First-principles data

TbIG (Tb3Fe5O12) was studied in HSE06+D3, where its E_form equals -2.57 eV per atom.
Experimentally, Th3N4 (R-3m) has a formation enthalpy of -309 kcal/mol (298 K). Within HSE, Th3N4 (space group R-3m) is found to have an E_form of -1.70 eV per atom.
CsSbS2 (space group P21/c, No. 14) (r2SCAN+rVV10 optimized structure) was studied in HSE06 with spin-orbit coupling, where its computed E_g^dir equals 2.77 eV.
Measurements on SeCl4 (C2/c) find a formation enthalpy of -0.3903 eV/atom (298 K). Within B3LYP, β-SeCl4 (remark: it relaxed far from the starting structure) is found to have an E_form of -0.29 eV per atom.
α-MgH2 was studied in revPBE+D3, where its computed E_g^dir equals 4.85 eV.
When GaTe (C2/m) is measured, the formation enthalpy is -0.40835 eV/atom (298 K, calorimetry). monoclinic GaTe (space group C2/m) was studied in SCAN, where its E_form equals -0.36 eV per atom.
monazite EuPO4 was studied in GGA-PBE, where its Eu spin moment equals 6.08 Bohr magnetons.
BaZnF4 (barium zinc fluoride) (space group Cmc21, No. 36) was studied in r2SCAN+D4, where its static ε_r equals 11.8.
As measured, Ni2HfSn (Fm-3m) has a = 6.24 Å (diffraction). Within GGA-PBE, full-Heusler Ni2HfSn is found to have an a of 6.287 Å.
In experiments on Sr2SnSe5 (P21212), the volume is 26.99 Å³/atom (293 K, diffraction). Sr2SnSe5 (space group P21212) was studied in BLYP, where its atomic volume equals 30.2 Å³/atom.
In experiments on LaRh2 (Fd-3m), the volume is 18.63 Å³/atom (diffraction). C15 LaRh2 (space group Fd-3m) was studied in vdW-DF3-opt2, where its atomic volume equals 18.5 Å³/atom.
Experiment gives TlGaTe2 (I4/mcm) a Debye temperature of 155 K (TlSe type). TlGaTe2 (thallium gallium telluride) (space group I4/mcm, No. 140) was studied in DFT-LDA, where its longitudinal sound velocity equals 2.74 km s⁻¹, its transverse sound velocity v_t equals 1.55 km s⁻¹ and its θ_Debye equals 167 K.
In experiments on Bi2O3 (P21/c), the formation enthalpy is -1.19 eV/atom. Within r2SCAN+rVV10, corrected for spin-orbit coupling, monoclinic Bi2O3 is found to have an E_form of -1.18 eV per atom.
When YFe3 (R-3m) is measured, a = 5.133, c = 24.6 Å (PuNi3 type). Within r2SCAN+D4, YFe3 (space group R-3m) is found to have an a of 5.172 Å and a lattice constant c of 24.308 Å.
When NiCl2 (R-3m) is measured, the ordered moment is 2.11 μB (for Ni). CdCl2-type NiCl2 was studied in rev-vdW-DF2, where its Ni spin moment equals 1.45 Bohr magnetons.
CaTaO2N (space group Pmc21, No. 26) was studied in rVV10, where its atomic volume equals 12.6 Å³/atom.
Experimentally, Ga2O3 (C2/m) has a smallest direct gap of 4.9 eV (β, ARPES). Within G₀W₀@r2SCAN, β-Ga2O3 (geometry optimized with r2SCAN) is found to have a computed E_g^dir of 4.92 eV.
Experiment gives LaIn3 (Pm-3m) a = 4.739 Å. Within BEEF-vdW, LaIn3 intermetallic (space group Pm-3m, No. 221) is found to have an a of 4.831 Å.
Within rVV10, half-Heusler ErPdBi is found to have an atomic volume of 25.6 Å³/atom.
When Pb7Bi4Se13 (C2/m) is measured, the optical gap is 0.23 eV (at an unstated temperature, by diffuse reflectance). Within G₀W₀@PBE, Pb7Bi4Se13 (lead bismuth selenide) (space group C2/m, No. 12) (r2SCAN+rVV10 optimized structure) is found to have a computed E_g^dir of 0.85 eV.
Measurements on LiH (Fm-3m) find an electronic permittivity of 3.61. LiH (lithium hydride) (space group Fm-3m, No. 225) (r2SCAN+rVV10 optimized structure) was studied in r²SCAN, where its high-frequency dielectric constant equals 3.90.
YNiAl2 intermetallic (space group Cmcm, No. 63) was studied in BEEF-vdW, where its atomic volume equals 18.0 Å³/atom.
When HfCo2 (Fd-3m) is measured, a = 6.918 Å (C15 Cu2Mg type). Within vdW-DF-cx, C15 HfCo2 is found to have an a of 6.777 Å.
Within HSE06+D3, CsInTe2 (space group C2/c) (remark: it relaxed far from the starting structure) is found to have an E_form of -0.85 eV per atom.